Crystal	Space group	System	Theory	Remark	Result	experiment
α-germanium(II) telluride	-	-0.8% biaxial strain in the (10-10) plane	GGA-PBEsol	-	c-axis lattice parameter 10.36 Å; ρ 6.454 g/cm³; ⟨d_NN⟩ 2.817 Å; shortest Te–X distance (X in the first shell) 2.817 Å; longest Te bond length in the first coordination shell 3.099 Å; out-of-plane strain ε_⊥ for the (10-10) orientation 0.512 %	unstrained GeTe (rhombohedral, R3m): a = 4.17, c = 10.71 Å, density 6.19 g/cm³
tetragonal barium metatitanate	-	+0.8% biaxial strain in the (110) plane	r²SCAN	doubtful	c-axis lattice parameter 4.115 Å; shortest O–X distance (X in the first shell) 1.836 Å; longest O bond length in the first coordination shell 2.279 Å	unstrained BaTiO3 (tetragonal perovskite, P4mm): a = 3.992, c = 4.038 Å (300 K, high-resolution XRD)
monoclinic WO3	P21/c	-0.8% uniaxial strain along [001]	GGA-PBE	-	c-axis lattice parameter 7.806 Å	WO3 (monoclinic, P21/c): a = 7.297, b = 7.528, c = 7.68 Å (powder, P21/n setting, XRD Rietveld refinement, on the paper's own axes)
hexagonal HfRhGe	P-62m	-3% biaxial strain in the (10-10) plane	r²SCAN	-	c-axis lattice parameter 3.796 Å; ρ 12.41 g/cm³; ⟨d_NN⟩ 2.561 Å; shortest Hf–X distance (X in the first shell) 2.716 Å; longest Hf bond length in the first coordination shell 3.508 Å; out-of-plane strain ε_⊥ for the (10-10) orientation 3.292 %	unstrained HfRhGe (P-62m): a = 6.591, c = 3.882 Å (X-ray powder diffraction)
trigonal ordered AlSe₀.₅S₀.₅	P3m1	-	PBE+D3(BJ)	doubtful	c-axis lattice parameter 15.98 Å	-
Sn2GeSe3	P-3m1	-3% biaxial strain in the (10-10) plane	GGA-PBEsol	-	c-axis lattice parameter 9.809 Å; ρ 6.331 g/cm³; ⟨d_NN⟩ 2.852 Å; shortest Ge–X distance (X in the first shell) 2.785 Å; longest Ge bond length in the first coordination shell 2.826 Å; out-of-plane strain ε_⊥ for the (10-10) orientation 3.068 %	-
tetragonal indium orthovanadate	I4₁/a	-1.5% uniaxial strain along [110]	GGA-PBEsol	-	c-axis lattice parameter 10.93 Å; ρ 5.836 g/cm³; ⟨d_NN⟩ 1.812 Å; shortest V–X distance (X in the first shell) 1.724 Å; longest V bond length in the first coordination shell 1.741 Å; ⟨ε_⊥⟩ 0.643 %	unstrained InVO4 (phase not stated): density 4.61 g/cm³ (crystalline phase)
CdSnO2	P4mm	-	PBE+D3(BJ)	doubtful	c-axis lattice parameter 4.345 Å	-
rhombohedral CdSnF₆	R-3	+3% biaxial strain in the (0001) plane	GGA-PBE	-	c-axis lattice parameter 14.47 Å; ρ 4.061 g/cm³; ⟨d_NN⟩ 2.032 Å; shortest Cd–X distance (X in the first shell) 2.256 Å; longest Cd bond length in the first coordination shell 2.256 Å; out-of-plane strain ε_⊥ for the (0001) orientation -1.914 %	unstrained CdSnF6 (R-3): a = 5.37, c = 14.47 Å (diffraction)
Hf2Ti2VN5	R-3m	-3% uniaxial strain along [11-20]	GGA-PBE	-	c-axis lattice parameter 37.85 Å; ρ 9.409 g/cm³; ⟨d_NN⟩ 2.144 Å; shortest N–X distance (X in the first shell) 2.096 Å; longest N bond length in the first coordination shell 2.238 Å; ⟨ε_⊥⟩ 0.772 %	-
NbTiN2	P4/mmm	-2% biaxial strain in the (100) plane	GGA-PBEsol	-	c-axis lattice parameter 4.218 Å; ρ 7.227 g/cm³; ⟨d_NN⟩ 2.109 Å; shortest N–X distance (X in the first shell) 2.109 Å; longest N bond length in the first coordination shell 2.145 Å; out-of-plane strain ε_⊥ for the (100) orientation 1.635 %	-
orthorhombic TaNi₃Cu₃Ga	Pmmm	at 8 GPa	GGA-PBEsol	doubtful	c-axis lattice parameter 6.693 Å	-
WS2	P63/mmc	+1.2% uniaxial strain along [11-20]	PBE+D3(BJ)	-	c-axis lattice parameter 12.11 Å; ρ 7.827 g/cm³; ⟨d_NN⟩ 2.404 Å; shortest W–X distance (X in the first shell) 2.404 Å; longest W bond length in the first coordination shell 2.414 Å; ⟨ε_⊥⟩ -0.205 %	unstrained WS2 (hexagonal, P63/mmc): a = 3.155, c = 12.35 Å; unstrained WS2 (tungstenite, hexagonal, P63/mmc): density 7.5 g/cm³ (283 K)
Co4GeSi3	R3	+1% uniaxial strain along [11-20]	GGA-PBE	-	c-axis lattice parameter 7.797 Å; ρ 7.165 g/cm³; ⟨d_NN⟩ 2.337 Å; shortest Co–X distance (X in the first shell) 2.321 Å; longest Co bond length in the first coordination shell 2.816 Å; ⟨ε_⊥⟩ -0.273 %	-
SbBAs2	P3m1	-	rev-vdW-DF2	doubtful	c-axis lattice parameter 25.21 Å	-
tetragonal PbZrO₂Se	P4mm	+1% biaxial strain in the (100) plane	GGA-PBE	-	c-axis lattice parameter 6.221 Å; ρ 6.699 g/cm³; ⟨d_NN⟩ 2.308 Å; shortest Se–X distance (X in the first shell) 2.615 Å; longest Se bond length in the first coordination shell 2.615 Å; out-of-plane strain ε_⊥ for the (100) orientation -0.788 %	-
tetragonal Sc₂V₂GeSi	P4mm	-1% uniaxial strain along [100]	GGA-PBE	-	c-axis lattice parameter 7.200 Å; ρ 4.780 g/cm³; ⟨d_NN⟩ 2.631 Å; shortest Ge–X distance (X in the first shell) 2.611 Å; longest Ge bond length in the first coordination shell 2.914 Å; ⟨ε_⊥⟩ 0.514 %	-
NaCuO	I4/mmm	-1.5% biaxial strain in the (100) plane	GGA-PBE	-	c-axis lattice parameter 4.675 Å; ρ 3.689 g/cm³; ⟨d_NN⟩ 2.017 Å; shortest Cu–X distance (X in the first shell) 1.848 Å; longest Cu bond length in the first coordination shell 1.850 Å; out-of-plane strain ε_⊥ for the (100) orientation 1.156 %	unstrained NaCuO (I4/mmm): a = 8.87, c = 4.67 Å (diffraction)
trigonal MgMn₅S₃Se₃	P3m1	+3% biaxial strain in the (10-10) plane	GGA-PBE	-	c-axis lattice parameter 20.53 Å; ρ 3.509 g/cm³; ⟨d_NN⟩ 2.498 Å; shortest Mn–X distance (X in the first shell) 2.440 Å; longest Mn bond length in the first coordination shell 2.617 Å; out-of-plane strain ε_⊥ for the (10-10) orientation -3.405 %	-
tetragonal In₂GaAlP₄	I-4	+1% biaxial strain in the (100) plane	GGA-PBEsol	-	c-axis lattice parameter 11.38 Å; ρ 4.089 g/cm³; ⟨d_NN⟩ 2.416 Å; shortest Ga–X distance (X in the first shell) 2.371 Å; longest Ga bond length in the first coordination shell 2.372 Å; out-of-plane strain ε_⊥ for the (100) orientation -1.045 %	-
rhombohedral ZrSiC₂	R3m	-	GGA-PBE	doubtful	c-axis lattice parameter 16.97 Å	-
hexagonal ordered Hf₀.₅Zr₀.₅N	P-6m2	+0.75% biaxial strain in the (10-10) plane	GGA-PBEsol	-	c-axis lattice parameter 5.453 Å; ρ 10.57 g/cm³; ⟨d_NN⟩ 2.255 Å; shortest Hf–X distance (X in the first shell) 2.247 Å; longest Hf bond length in the first coordination shell 2.263 Å; out-of-plane strain ε_⊥ for the (10-10) orientation -0.414 %	-
tetragonal TiVO₄	P-42₁m	+1.5% biaxial strain in the (100) plane	GGA-PBEsol	-	c-axis lattice parameter 5.872 Å; ρ 4.426 g/cm³; ⟨d_NN⟩ 1.904 Å; shortest V–X distance (X in the first shell) 1.880 Å; longest V bond length in the first coordination shell 1.958 Å; out-of-plane strain ε_⊥ for the (100) orientation -1.905 %	-
trigonal NiPd	P-3m1	-0.5% uniaxial strain along [11-20]	GGA-PBE	-	c-axis lattice parameter 12.86 Å; ρ 10.31 g/cm³; ⟨d_NN⟩ 2.553 Å; shortest Pd–X distance (X in the first shell) 2.631 Å; longest Pd bond length in the first coordination shell 2.839 Å; ⟨ε_⊥⟩ 0.166 %	-
trigonal SnSi₅C₆	P3m1	-3.6% biaxial strain in the (10-10) plane	GGA-PBEsol	-	c-axis lattice parameter 15.05 Å; ρ 4.311 g/cm³; ⟨d_NN⟩ 1.855 Å; shortest Sn–X distance (X in the first shell) 2.012 Å; longest Sn bond length in the first coordination shell 2.117 Å; out-of-plane strain ε_⊥ for the (10-10) orientation 1.586 %	-
tetragonal TaRu₂Al	P4/mmm	+0.75% uniaxial strain along [100]	GGA-PBE	-	c-axis lattice parameter 6.083 Å; ρ 11.46 g/cm³; ⟨d_NN⟩ 2.675 Å; shortest Ru–X distance (X in the first shell) 2.666 Å; longest Ru bond length in the first coordination shell 3.140 Å; ⟨ε_⊥⟩ -0.189 %	-
hexagonal AlB₅P₆	P-6m2	-	PBE+D3(BJ)	doubtful	c-axis lattice parameter 20.88 Å	-
rhombohedral Li₂TaNbO₆	R3	-1.5% biaxial strain in the (11-20) plane	GGA-PBEsol	-	c-axis lattice parameter 13.59 Å; ρ 6.189 g/cm³; ⟨d_NN⟩ 1.922 Å; shortest Nb–X distance (X in the first shell) 1.890 Å; longest Nb bond length in the first coordination shell 2.089 Å; out-of-plane strain ε_⊥ for the (11-20) orientation 0.950 %	-
tetragonal BaCaTi₂O₆	P4mm	-	GGA-PBE	doubtful	c-axis lattice parameter 8.552 Å	-
Sr2TiTaO6	P4/mmm	-1.5% uniaxial strain along [100]	GGA-PBE	-	c-axis lattice parameter 8.062 Å; ρ 6.479 g/cm³; ⟨d_NN⟩ 2.136 Å; shortest Sr–X distance (X in the first shell) 2.709 Å; longest Sr bond length in the first coordination shell 2.965 Å; ⟨ε_⊥⟩ 0.324 %	-
trigonal Mo₄SSeTe₆	P3m1	+3% biaxial strain in the (10-10) plane	rev-vdW-DF2	-	c-axis lattice parameter 28.27 Å; ρ 7.010 g/cm³; ⟨d_NN⟩ 2.646 Å; shortest Mo–X distance (X in the first shell) 2.457 Å; longest Mo bond length in the first coordination shell 2.752 Å; out-of-plane strain ε_⊥ for the (10-10) orientation -0.933 %	-
rhombohedral PdPtSe₂	R3m	-	rev-vdW-DF2	doubtful	c-axis lattice parameter 19.28 Å	-